Computed values

| compound | space group | system | method | remark | result | lab value |
|---|---|---|---|---|---|---|
| MgCd<sub>2</sub>Zn<sub>3</sub>O<sub>6</sub> (magnesium cadmium zinc oxide) | No. 157 | - | SevenNet-0 (machine-learned potential) | - | bulk elastic modulus 114 GPa | - |
| GaLi<sub>2</sub>PTe | - | slab model of the (110) surface, around 10 Å in thickness, indices relative to the ordered structure's axes, outermost Li exchanged for Ag | PBEsol | doubtful | DOS within ~0.2 eV of E<sub>F</sub> 0.322 states/eV per atom | - |
| Li<sub>2</sub>TaNbO<sub>6</sub> (lithium tantalum niobium oxide) | No. 146 | neutral Nb monovacancy, 40-atom supercell | PBEsol | - | average outward displacement of the defect's nearest neighbors 0.283 angstrom; maximum change in position of a host atom 0.684 angstrom | - |
| Sc<sub>2</sub>Pt<sub>3</sub>Si<sub>2</sub> (scandium platinum silicide) | No. 55 | (010)-oriented surface, thickness t = 8.7 Å | r²SCAN | - | DOS within ~0.2 eV of E<sub>F</sub> 0.455 states/eV per atom | - |
| intermetallic Li<sub>3</sub>LaBi<sub>2</sub>(10-10) surface | No. 164 | thickness t = 16.2 Å | PBEsol | - | electron affinity (EA) 3.66 eV | - |
| Ta<sub>3</sub>CN<sub>2</sub> | No. 187 | neutral C monovacancy, 24-atom supercell | PBE | - | DOS within ~0.4 eV of E<sub>F</sub> 0.304 states/eV per atom | - |
| HgZnS<sub>2</sub> (mercury zinc sulfide) | No. 156 | neutral Hg monovacancy, 36-atom supercell | PBEsol | - | theoretical largest spacing between adjacent energy levels near the Fermi level 0.652 eV; theoretical ε(lowest unoccupied) − ε(highest occupied) 0.000 eV | - |
| Mg3Zn2CdTe6 | P31m | (10-10) surface, 6.7 Å film | r²SCAN | - | γ<sub>surf</sub> 0.32 J m-2 | - |
| TaTiCN(11-20) surface | No. 160 | thickness t = 9.2 Å | PBEsol | - | mean nearest-neighbor separation 2.085 angstrom; vertical distance between the film's topmost and bottommost nuclei 7.744 angstrom; shortest interatomic distance 1.995 angstrom | - |
| columbite titanium dioxide(001) surface | - | thickness t = 7.3 Å | HSE06 | - | ionization potential (IP) 7.64 eV | TiO2 (P42/mnm): ionisation energy 7.36 eV (single crystal, (001) face, photoelectron spectroscopy) |
| CaMn<sub>2</sub>Ge<sub>2</sub> (calcium manganese germanide) | No. 139 | (100)-oriented surface, thickness t = 5.9 Å | LDA | - | DOS within ~0.2 eV of E<sub>F</sub> 0.777 states/eV per atom; spin polarization near E<sub>F</sub> -26.73 %; maximum site-projected spin moment 3.340 Bohr magnetons | - |
| HZO(110) surface | No. 88 | thickness t = 3.6 Å | PBEsol | - | electron affinity (EA) 2.44 eV | - |